Computed values

Formula; Space group; Case; Method; Remark; Result; lab value
tetragonal Ge1 Nb1 Pd1; #129; -; PET-MAD-S 1.6 (machine-learned potential); -; lowest zone-center optical phonon frequency (negative if imaginary) 88.33 cm⁻¹; -
rhombohedral ordered In0.75Ga0.25Sb; #160; -; DFT (PBEsol); -; lowest zone-center optical phonon frequency (negative if imaginary) 28.08 cm⁻¹; -
trigonal Co2 Ru1 Si6; #164; -; SevenNet-0 (machine-learned potential); -; lowest zone-center optical phonon frequency (negative if imaginary) 73.42 cm⁻¹; -
hexagonal N3 Ru1 V1 Zr1; #174; -; PET-OMat-S (machine-learned potential); -; lowest zone-center optical phonon frequency (negative if imaginary) 107.7 cm⁻¹; -
trigonal Au1 Cu1 Sn2; #164; -; PET-OMat-S (machine-learned potential); -; lowest zone-center optical phonon frequency (negative if imaginary) 30.87 cm⁻¹; -
rhombohedral LaAlO3; #167; (11-20) biaxial strain, ε = +2%; DFT-LDA; -; "lowest zone-center optical phonon frequency (negative if imaginary) -52.25 cm⁻¹; average electronic part of the relative permittivity 4.731; n_∞ (orientational average) 2.175"; "unstrained LaAlO3 (R-3c): refractive index 2 (at 1240 nm, spectroscopic ellipsometry); unstrained LaAlO3 (perovskite, R-3c): electronic permittivity 4.51 (single crystal, FTIR reflectivity with factorized TO-LO fit)"
monoclinic Hf1 Si6 W2; #12; -; PET-OMat-S (machine-learned potential); -; lowest zone-center optical phonon frequency (negative if imaginary) 113.4 cm⁻¹; -
TiNbMo2; C2/m; +3% shear strain between [001] and [010]; PET-OMat-S (machine-learned potential); -; lowest zone-center optical phonon frequency (negative if imaginary) 151.0 cm⁻¹; -
tetragonal ordered Ge0.75Si0.25; #115; +1.5% [100] uniaxial strain, lateral dimensions fixed; GFN1-xTB (tight binding); -; lowest zone-center optical phonon frequency (negative if imaginary) 72.92 cm⁻¹; -
cubic Mg4 O8 Si1 Sn1; #216; (001) biaxial strain, ε_∥ = +3%, ε_⊥ = 0; DFT (PBE); -; "lowest zone-center optical phonon frequency (negative if imaginary) 128.1 cm⁻¹; average electronic part of the relative permittivity 3.469; n_∞ (orientational average) 1.862; birefringence Δn (n_e − n_o) -0.013"; -
In1 S3 Sc1; -; freestanding sheet, same cell size and shape as ScInSe3; MACE-MPA-0 (machine-learned potential); -; lowest zone-center optical phonon frequency (negative if imaginary) 39.78 cm⁻¹; -
dhcp Al; -; external pressure of 6 GPa; MEAM (force field); -; lowest zone-center optical phonon frequency (negative if imaginary) 102.4 cm⁻¹; -
tetragonal Ca2 Nb1 O6 Sc1; #123; -; MACE-MPA-0+D3(BJ) (machine-learned potential); -; lowest zone-center optical phonon frequency (negative if imaginary) -161.3 cm⁻¹; -
monoclinic Ge1 O7 Sc2 Sn1; #8; -; DFT (PBE); -; lowest zone-center optical phonon frequency (negative if imaginary) 29.59 cm⁻¹; -
rhombohedral Cd1 Mn1 S1 Se1; #160; -; MACE-MPA-0 (machine-learned potential); not the ground state; lowest zone-center optical phonon frequency (negative if imaginary) 72.37 cm⁻¹; -
hexagonal B1 N2 Sc1; #187; -; DFT-LDA; -; lowest zone-center optical phonon frequency (negative if imaginary) -495.3 cm⁻¹; -
Ruddlesden-Popper Ba2PbO4; #139; shear strain of +3.6% between the [001] and [110] directions; DFT (PBE); -; "lowest zone-center optical phonon frequency (negative if imaginary) 58.57 cm⁻¹; average electronic part of the relative permittivity 5.189; n_∞ (orientational average) 2.278"; -
trigonal Al3 As1 N1 P1; #156; -; r2SCAN meta-GGA; -; lowest zone-center optical phonon frequency (negative if imaginary) 80.45 cm⁻¹; -
monoclinic Si4 Ta1 Ti2 Zr1; #6; -; PET-OMat-S (machine-learned potential); -; lowest zone-center optical phonon frequency (negative if imaginary) 135.4 cm⁻¹; -
orthorhombic ordered Ge0.5Si0.5O2; #65; (001) biaxial strain, ε = -1.5%; DFT (PBEsol); -; "lowest zone-center optical phonon frequency (negative if imaginary) 177.0 cm⁻¹; average electronic part of the relative permittivity 3.852"; -
rhombohedral ordered AlAs0.5Sb0.5; #160; (0001) biaxial strain, ε = -0.75%; PBE+D3(BJ); -; lowest zone-center optical phonon frequency (negative if imaginary) 57.94 cm⁻¹; -
trigonal Bi2 O9 Pb4; #164; -; MACE-MPA-0 (machine-learned potential); -; lowest zone-center optical phonon frequency (negative if imaginary) -158.6 cm⁻¹; -
rhombohedral Bi1 Sb1 Se1 Te2; #160; external pressure of 1.5 GPa; PBE+D3; -; lowest zone-center optical phonon frequency (negative if imaginary) 47.75 cm⁻¹; -
orthorhombic Al1 Ga2 Sb3; #44; under uniaxial strain of +3% in the [100] direction; MACE-MPA-0 (machine-learned potential); -; lowest zone-center optical phonon frequency (negative if imaginary) 62.08 cm⁻¹; -
W2GeSi3; Cmmm; -; SevenNet-0 (machine-learned potential); -; lowest zone-center optical phonon frequency (negative if imaginary) 67.97 cm⁻¹; -
trigonal Be1 Br2; #152; -; DFT (PBE); -; lowest zone-center optical phonon frequency (negative if imaginary) 30.43 cm⁻¹; -
monoclinic Fe1 Ni2 Pt3; #10; -; PET-OMat-S (machine-learned potential); -; lowest zone-center optical phonon frequency (negative if imaginary) 72.56 cm⁻¹; -
IrSi; P213; -; DFT (PBE); -; lowest zone-center optical phonon frequency (negative if imaginary) 111.9 cm⁻¹; -
cubic ordered Al0.75In0.25N; #215; -; PET-MAD-S 1.6 (machine-learned potential); -; lowest zone-center optical phonon frequency (negative if imaginary) 206.9 cm⁻¹; -
hexagonal La2O3; P-3m1; -0.75% biaxial strain in the (10-10) plane; DFT (PBEsol); -; "lowest zone-center optical phonon frequency (negative if imaginary) 105.0 cm⁻¹; average electronic part of the relative permittivity 4.888; n_∞ (orientational average) 2.211"; unstrained La2O3 (P-3m1): electronic permittivity 4 (from refractive index squared), refractive index 1.89 (at 2000 nm)
tetragonal Al4 Cu1 Pt1; #123; -; PET-MAD-S 1.6 (machine-learned potential); -; lowest zone-center optical phonon frequency (negative if imaginary) 80.91 cm⁻¹; -
cubic BaSnO3; Pm-3m; +1% uniaxial strain along [111]; vdW-DF2; -; lowest zone-center optical phonon frequency (negative if imaginary) 101.1 cm⁻¹; -